DFT results

crystal, symmetry, case, observed, theory, atomic volume [Å³/atom]
Hg₄CdSeS₂Te₂, "Cm, no. 8", -, -, SevenNet-l3i5 (machine-learned potential), 31
ScAl4Sb2P3, P1, -, -, DFT (PBEsol), 24
sodium tin sulfide (NaSnS₂), "R3̄m, no. 166", -, -, r2SCAN+SOC, 22
intermetallic Y₃Au₂Ga, "P4/mmm, no. 123", -, -, hybrid DFT (HSE06), 23
sodium gold carbide (NaAuC₂), "P6̄m2, no. 187", -, -, DFT (PBEsol), 22
ScAs₃Se₄Te₂, "Cm, no. 8", -, -, rVV10, 27
intermetallic ScNi₄Ga, "F4̄3m, no. 216", -, -, HISS, 12
magnesium nickel oxide (MgNiO₂), "Pmmm, no. 47", -, -, DFT (r2SCAN), 9
lanthanum yttrium oxide (LaY₃O₆), "Cm, no. 8", -, -, DFT (r2SCAN), 14
scandium niobium tin germanide (Sc₂Nb₂SnGe), "Imma, no. 74", -, -, HISS+SOC, 20
InAl₃P₃Sb, "Pmm2, no. 25", -, -, hybrid DFT (HSE06), 24
RbK2LaBr6, R3, -1% biaxial strain in the (0001) plane, -, N12, 42
ZnAg₂SiSe₂S₂, "Pc, no. 7", -, -, PET-OMat-S+D3(BJ) (machine-learned potential), 22
tantalum germanide (Ta₂Ge₃), "I4/mmm, no. 139", -, -, r2SCAN+SOC, 16
lithium tin oxide (Li₂SnO₃), "Cmmm, no. 65", uniaxial [100] strain of +1.2%, -, hybrid DFT (HSE06), 10
intermetallic ZrTa₂Mo, "P4/mmm, no. 123", -, -, LAK, 20
indium aluminum arsenide (In₃AlAs₄), "R3m, no. 160", -, -, PET-OMAD-S (machine-learned potential), 27
TlBiS2, R-3m, -, "volume 26.59 Å³/atom (295 K, diffraction)", DFT (PBEsol), 26
strontium magnesium sulfide (SrMg₃S₄), "Cmmm, no. 65", -, -, PBEsol+D3, 20
ScBa₂O₃F, "P4/nmm, no. 129", -, -, DFT (PBEsol), 16
intermetallic AuInSn, "Ima2, no. 46", -, -, DFT (r2SCAN), 23
α-cristobalite SiO₂, "P4₁2₁2, no. 92", uniaxial [001] strain of +1%, "unstrained SiO2 (P41212): volume 14.11 Å³/atom (10 K, diffraction)", BKS (force field), 13
BeK₂GeTe₄, "I4̄, no. 82", (001) plane strained biaxially by +3%, -, DFT (r2SCAN), 35
intermetallic MoRh₆Sn, "P4/mmm, no. 123", -, -, PET-OMAD-S (machine-learned potential), 14